Simulation summary

boron nitride (BN) (P-6m2, No. 187), [11-20] axis strained by +3%, remaining dimensions unchanged
functional: rev-vdW-DF2
remark: without LO-TO splitting
top optical phonon: 1286 cm-1
experimental value: unstrained BN (hexagonal, AA' stacking, P63/mmc): highest zone-centre phonon 1366 cm⁻¹ (Raman spectroscopy)

NbMoReWS8 (Pmm2), +2% biaxial strain in the (010) plane
functional: PBE+D3(BJ)
volume: 17.9 Å³/atom